With GGA-PBEsol, we obtain for the Mo-W-Al compound MoWAl (I4mm) a V/N of 15.3 Å^3/atom.
With DFT-LDA, we obtain for zirconium molybdenum oxide (ZrMoO5) (Pm) an enthalpy of formation of -2.81 eV per atom.
With r²SCAN, we obtain for Al4AsP3 (Cm) (remark: doubtful) a CBM effective mass of 0.32 m_0.
With MACE-MPA-0 (machine-learned potential), we obtain for Ge6Si3Sn (Cm) a lowest ω_opt(Γ) (< 0 if imaginary) of 66.34 cm⁻¹.
With r²SCAN, we obtain for half-Heusler BiDyPt a V/N of 25.2 Å^3/atom.
With GGA-PBEsol, we obtain for LaLi2In (Fm-3m) (remark: without LO-TO splitting) a top zone-centre optical mode of 320 cm⁻¹.
With GGA-PBE, we obtain for cesium yttrium silver fluoride (Cs2YAgF6) (Fm-3m) ((110)-plane biaxial strain: +4.5%, cell clamped out of plane) (remark: doubtful) a hole effective mass (harmonic mean over directions) of 2.452 m_0.
With GGA-PBE, we obtain for barium tin hafnium oxide (BaSnHf2O6) (P4/mmm) a calculated energy gap of 3.18 eV.
With PW91, we obtain for Ir3Cu5 (Cmm2) (on the lattice of Ir3Co5) a DOS near EF (about ±0.2 eV) of 0.673 states/eV per atom.
With r2SCAN+rVV10, we obtain for 2H-Se2W (-2.25% (0001) biaxial strain) a V/N of 20.0 Å^3/atom. In the lab, unstrained Se2W (P63/mmc) shows a volume of 20.15 Å³/atom (diffraction).
With GGA-PBE, we obtain for Cd3Se2Te2Zn (P3m1) an enthalpy of formation of -0.51 eV per atom.
Calculations on Zn7SSe6 (Imm2) (+1.2% uniaxial strain along [100]) with PET-OMAD-S (machine-learned potential) yield a V/N of 22.0 Å^3/atom.
With r²SCAN, we obtain for potassium bismuth ruthenium oxide (KBiRu2O6) (Imm2) ([001] axis strained uniaxially by -4.5%) a DOS near EF (about ±0.2 eV) of 0.266 states/eV per atom, a DOS spin polarization near EF of -98.70 %, a largest on-site spin moment of 1.395 Bohr magnetons, a strain energy Es of 13.37 meV atom⁻¹ and a uniaxial stress (+ tensile, − compressive) of -7.728 GPa.
With r²SCAN, we obtain for the Mg-Pt compound Mg2Pt (P6_222) (+1% (10-10) biaxial strain) a lattice parameter c of 13.29 Å, a ρ of 7.128 g/cm^3, a mean NN distance of 2.727 Å, a shortest Mg nearest-neighbour distance of 2.697 Å, a largest Mg–ligand distance in the first coordination shell of 3.571 Å and an εzz (z normal to the (10-10) plane) of -0.725 %.
Calculations on the Tm-Tb-Ni-Ga compound TmTb2Ni3Ga8 (Immm) with GGA-PBE yield an enthalpy of formation of -0.57 eV per atom.
Calculations on KBe2BO3F2 (R32) (-0.8% uniaxial strain along [11-20]) with GGA-PBEsol yield a strain energy Es of 0.508 meV atom⁻¹ and a uniaxial stress (+ tensile, − compressive) of -1.585 GPa.